Experiment gives CaMoO4 (I41/a) a volume of 12.99 Å³/atom (298 K, diffraction). With PET-OMat-S (machine-learned potential), we obtain for CaMoO4 (calcium molybdate) (P4/nbm) a V/N of 13 Å^3/atom.
With r2SCAN, we obtain for ordered Mo0.5W0.5Co2Ni (Cmmm) (+2.4% (010) biaxial strain) a V/N of 12 Å^3/atom.
Calculations on Co2CuHf4 (R-3m) (+2.4% [0001] uniaxial strain) with PBEsol yield a V/N of 17 Å^3/atom.
Calculations on Ba4PbSeI2 (P2/m) (-1.5% biaxial strain in the (001) plane) with WC yield a V/N of 41 Å^3/atom.
Calculations on CrFeH (Pmma) (-0.75% biaxial strain in the (100) plane) with PET-MAD-S 1.6 (machine-learned potential) yield a V/N of 8 Å^3/atom.
With PBEsol, we obtain for C4CrMo2W (Pmm2) (ordered, space group Pmm2, 67% unlike pairs) a V/N of 10 Å^3/atom.
With GFN1-xTB (tight binding), we obtain for CSi5Sn2 (I-4) (+2.4% (001) biaxial strain) a V/N of 21 Å^3/atom.
Calculations on C3N2V2Zr3 (I4/mmm) with MACE-MPA-0 (machine-learned potential) yield a V/N of 11 Å^3/atom.